How well do first-principles methods describe BaZn2(BO3)2 (P212121)?

Volume
- calculated, r2SCAN: 12.63 Å³/atom
- calculated, HSE06: 12.85 Å³/atom
- lab: 12.63 Å³/atom (diffraction)